First-principles data

ScTaGa (P4/nmm) by r2SCAN+D3(BJ)-ATM -> cell volume per atom 19.1 Å³/atom
ZrCuIn (F$\bar{4}$3m) by DFT-PBEsol -> cell volume per atom 19.3 Å³/atom
Sc3MnNi6Cu6 (R3) by DFT-PBEsol -> cell volume per atom 12.8 Å³/atom
Hg2SeS (P21/m) by PET-OMat-S+D3(BJ) (machine-learned potential) -> cell volume per atom 25.4 Å³/atom
Fe$_{3}$PtNi$_{2}$ (Cmmm) by MACE-MPA-0 (machine-learned potential) -> cell volume per atom 12.3 Å³/atom
MoIr$_{2}$ (I4$_{1}$/amd) by DFT (r2SCAN) -> cell volume per atom 14.5 Å³/atom
LiNbO3-type zinc metatitanate (R3c) by rigid-ion Morse (force field) -> cell volume per atom 10.1 Å³/atom
BaCa$_{2}$PSb (P4mm) by PBE0-1/3 -> cell volume per atom 38.1 Å³/atom
La2AlInSe4 (Pm) by DFT (r2SCAN) -> cell volume per atom 25.9 Å³/atom
Ba$_{4}$Sr$_{2}$Ca$_{3}$ (C2/m) by DFT (r2SCAN) -> cell volume per atom 55.5 Å³/atom
Nb$_{4}$Mo$_{2}$SiGe$_{3}$ (Amm2) by PET-OMat-S (machine-learned potential) -> cell volume per atom 16.3 Å³/atom
Zr$_{2}$V$_{2}$Cu$_{3}$AgGa$_{8}$ (Fmm2) by hybrid DFT (HSE06) (remark: doubtful: the cells may be in different spin or electronic states, so their differences needn't come from the stated change) -> cell volume per atom 15.7 Å³/atom
uranous-uranic oxide (U$_{3}$O$_{8}$) (P$\bar{3}$1m) by MACE-MPA-0 (machine-learned potential) -> cell volume per atom 14.2 Å³/atom; vs expt.: volume 15.12 Å³/atom (diffraction)
Lu2ZrTiO7 (Imma) by DFT-PBEsol -> cell volume per atom 11.9 Å³/atom
AgPtCuAl$_{5}$ (Cmcm) by EAM (force field) -> cell volume per atom 15.6 Å³/atom
BaSrZn$_{2}$O$_{4}$ (Amm2) by DFT (r2SCAN) -> cell volume per atom 14.6 Å³/atom
InAlGaP$_{2}$As (C2) by hybrid DFT (HSE06) -> cell volume per atom 22.9 Å³/atom
CdAl$_{4}$Sb$_{4}$S (R3m) by DFT-PBEsol (remark: doubtful: it relaxed to a cell whose proportions differ from the given one's by over 8%) -> cell volume per atom 28.4 Å³/atom
BiSb$_{3}$Te$_{6}$ (P2$_{1}$/m) by DFT-PBEsol -> cell volume per atom 33.2 Å³/atom
MnCuIn$_{2}$ (P4/mmm) by hybrid DFT (HSE06) (remark: doubtful: it relaxed to a cell whose proportions differ from the given one's by over 8%) -> cell volume per atom 18.7 Å³/atom
indium orthoniobate (InNbO$_{4}$) (I4$_{1}$/a) by hybrid DFT (HSE06) -> cell volume per atom 11.5 Å³/atom; vs expt.: InNbO4 (P2/c): volume 11.96 Å³/atom (diffraction)
Mg$_{3}$SnSTe$_{3}$ (Cm) by WC -> cell volume per atom 25.8 Å³/atom
In2Al5GaP6Sb2 (Cm) by DFT-PBEsol -> cell volume per atom 23.7 Å³/atom
LaRh4In6 (I-42m) by DFT-PBEsol -> cell volume per atom 21.2 Å³/atom